DFT results

Task: estimate the DFT (PBEsol) result for AuGaBi2 [P4/mmm] (remark: without LO-TO splitting).
Answer: ω_max(Γ) 102 cm⁻¹

Task: estimate the DFT (PBE) result for MnPtP [F-43m] (remark: without LO-TO splitting).
Answer: ω_max(Γ) 218 cm⁻¹

Task: estimate the PET-MAD-S 1.6+D3(BJ) (machine-learned potential) result for zinc-blende gallium(III) antimonide (remark: without LO-TO splitting).
Answer: ω_max(Γ) 227 cm⁻¹
Experiment gives it a highest zone-centre phonon of 225.6 cm⁻¹ (zinc blende, Raman scattering).

Task: estimate the DFT (PBEsol) result for alpha-germanium(II) telluride (+1.6% biaxial strain in the (11-20) plane, other dimensions held) (remark: without LO-TO splitting).
Answer: ω_max(Γ) 129 cm⁻¹
In the lab, unstrained GeTe (rhombohedral, R3m) shows a highest zone-centre phonon of 122 cm⁻¹ (A1 mode, Raman).

Task: estimate the Tersoff (force field) result for lonsdaleite germanium (+3.6% shear strain between [11-20] and [0001]) (remark: without LO-TO splitting).
Answer: ω_max(Γ) 337 cm⁻¹
In the lab, unstrained Ge (4-layer polytype, P63/mmc) shows a highest zone-centre phonon of 299 cm⁻¹ (powder, Raman).

Task: estimate the DFT (PBEsol) result for LuNbO4 (lutetium orthoniobate) [P-4m2] (remark: without LO-TO splitting).
Answer: ω_max(Γ) 643 cm⁻¹

Task: estimate the DFT (PBEsol) result for RbYOSe [Pmm2] (remark: without LO-TO splitting).
Answer: ω_max(Γ) 414 cm⁻¹

Q: What does GFN1-xTB (tight binding) give for Ge3C [P-4m2] (remark: without LO-TO splitting)?
A: The ω_max(Γ) is 442 cm⁻¹.

Task: estimate the DFT (PBEsol) result for zinc-blende ZnS [F-43m] (remark: without LO-TO splitting).
Answer: ω_max(Γ) 277 cm⁻¹
Experimentally, it has a highest zone-centre phonon of 278 cm⁻¹ (at 16 K, by Raman scattering).

Q: What does DFT (PBE) give for a two-dimensional (2D) nanosheet of WS2 (tungsten(IV) sulfide) (+1.5% uniaxial strain along a shortest lattice vector) (remark: without LO-TO splitting)?
A: The ω_max(Γ) is 423 cm⁻¹.

Task: estimate the SevenNet-l3i5 (machine-learned potential) result for Ba2TiPbO6 [Fm-3m] (remark: without LO-TO splitting).
Answer: ω_max(Γ) 687 cm⁻¹

Q: What does DFT (PBEsol) give for Hf2ZrTiO8 [C222] (+1.5% biaxial strain in the (001) plane) (remark: without LO-TO splitting)?
A: The ω_max(Γ) is 814 cm⁻¹.

Task: estimate the DFT (PBE) result for AlH3 (aluminum trihydride) [R-3c] (remark: without LO-TO splitting).
Answer: ω_max(Γ) 1984 cm⁻¹

Q: What does PET-OMAD-S (machine-learned potential) give for SrGaSnH [P3m1] (remark: without LO-TO splitting)?
A: The ω_max(Γ) is 1174 cm⁻¹.

Task: estimate the PBE+D3(BJ) result for Cd2BiCl [R3m] (remark: without LO-TO splitting).
Answer: ω_max(Γ) 154 cm⁻¹

Task: estimate the PET-OMat-S (machine-learned potential) result for OsRu3As8 [C2/m] (remark: without LO-TO splitting).
Answer: ω_max(Γ) 300 cm⁻¹

Task: estimate the Tersoff (force field) result for ZnO (zinc monoxide) [F-43m] (-1.5% biaxial strain in the (111) plane, other dimensions held) (remark: without LO-TO splitting).
Answer: ω_max(Γ) 691 cm⁻¹
When ZnO (P63mc) is measured, the highest zone-centre phonon is 552 cm⁻¹ (the silent B1 mode, at 10 K, by inelastic neutron scattering, on a single crystal).

Task: estimate the PET-OMat-S (machine-learned potential) result for TaNbC2 [P4/mmm] (remark: without LO-TO splitting).
Answer: ω_max(Γ) 570 cm⁻¹

Task: estimate the DFT (PBE) result for BN (boron nitride) [F-43m] (+2.4% uniaxial strain along [110], other dimensions held) (remark: without LO-TO splitting).
Answer: ω_max(Γ) 1028 cm⁻¹
As measured, unstrained BN (zinc blende (cubic), F-43m) has a highest zone-centre phonon of 1056 cm⁻¹ (Raman scattering).

Task: estimate the DFT (PBEsol) result for GeSiO4 [Cmmm] (+1.5% uniaxial strain along [100]) (remark: without LO-TO splitting).
Answer: ω_max(Γ) 859 cm⁻¹

Q: What does DFT (PBE) give for wurtzite ZnSe [P63mc] (remark: without LO-TO splitting)?
A: The ω_max(Γ) is 203 cm⁻¹.
When ZnSe (zincblende, F-43m) is measured, the highest zone-centre phonon is 207 cm⁻¹ (Raman scattering).

Q: What does Stillinger-Weber (force field) give for zinc-blende cadmium(II) telluride (-1.6% uniaxial strain along [001]) (remark: without LO-TO splitting)?
A: The ω_max(Γ) is 171 cm⁻¹.
Measurements on unstrained CdTe (F-43m) find a highest zone-centre phonon of 141 cm⁻¹ (Raman scattering).

Q: What does PET-OMat-S (machine-learned potential) give for La2V2O7 [Fd-3m] (remark: without LO-TO splitting)?
A: The ω_max(Γ) is 671 cm⁻¹.

Q: What does DFT (PBE) give for Hg4SeTe3 [P-4m2] (remark: without LO-TO splitting)?
A: The ω_max(Γ) is 139 cm⁻¹.